AlB$_2$N$_3$ (P6$_3$mc), under an applied pressure of 8 GPa; PBEsol; average volume per atom: 7.2 Å^3/atom
CaS$_2$O$_6$ (R3); SevenNet-0+D3(BJ) (machine-learned potential); lowest zone-center optical phonon frequency (negative if imaginary): 101.1 cm⁻¹
InZr$_3$ (I4/mmm); LDA; electronic DOS in a window of about ±0.2 eV centered on the Fermi energy: 0.944 states/eV per atom; mean magnitude of the group velocity on the Fermi surface: 3.157 10⁵ m/s
TiTa$_3$Nb$_4$ (P4/mmm); HSE06; electronic DOS in a window of about ±0.2 eV centered on the Fermi energy: 1.304 states/eV per atom
PbFCl-type lanthanum fluoroselenide (P4/nmm); rev-vdW-DF2; calculated direct band gap: 1.118 eV [experiment: band gap = 2.2 eV]
β-hafnium molybdate, +1% biaxial strain parallel to (001); r2SCAN; lattice constant a: 11.57 Å; length of lattice vector c: 7.447 Å; density: 5.755 g/cm^3; mean nearest-neighbour distance: 1.828 Å; shortest Hf–X distance (X in the first shell): 2.128 Å; distance from hafnium to the furthest atom in its first coordination sphere: 2.321 Å [experiment: HfMo2O8 (C2/c): a = 11.414, b = 7.91, c = 7.439 Å (powder X-ray diffraction, on the paper's own axes)]
2H-tungsten(IV) selenide (P6$_3$/mmc), +3% biaxial strain parallel to (0001); r2SCAN+rVV10; relative change in the (0001) interplanar spacing: -1.316 %
MgAg$_3$ (I4/mmm); r2SCAN+D3(BJ); electronic DOS in a window of about ±0.2 eV centered on the Fermi energy: 0.267 states/eV per atom; mean magnitude of the group velocity on the Fermi surface: 13.64 10⁵ m/s
HfPt$_4$Se$_9$Te (P3m1), +1.6% biaxial strain parallel to (0001); HSE06+D3(BJ); calculated electronic band gap: 0.00 eV
MgNiCuZn (F-43m), under an applied pressure of 10 GPa; LDA; average volume per atom: 11.6 Å^3/atom
NbIrNiAl (F-43m); HSE06; average volume per atom: 14.2 Å^3/atom
Hf$_2$TiS$_3$ (P-62c); HSE06; polycrystalline transverse sound velocity: 3.517 km s⁻¹; Debye temperature Θ$_D$ from the average sound velocity: 457.3 K
3C-carborundum (F-43m), +1% biaxial strain parallel to (110); r2SCAN; calculated direct band gap: 4.898 eV [experiment: unstrained SiC (3C, F-43m): smallest direct gap = 6.0 eV (298 K)]
HgScAu$_2$Si$_2$ (P-6m2), +4.5% equibiaxial strain in (0001), other strain components zero; r2SCAN (remark: without LO-TO splitting); highest phonon wavenumber at q = 0 (without LO–TO splitting): 272 cm⁻¹
RbAgHfF6 (P312); LDA; E$_f$: -3.25 eV/atom
Pt3STe4Se (R3); r2SCAN+D3(BJ); average volume per atom: 23.1 Å^3/atom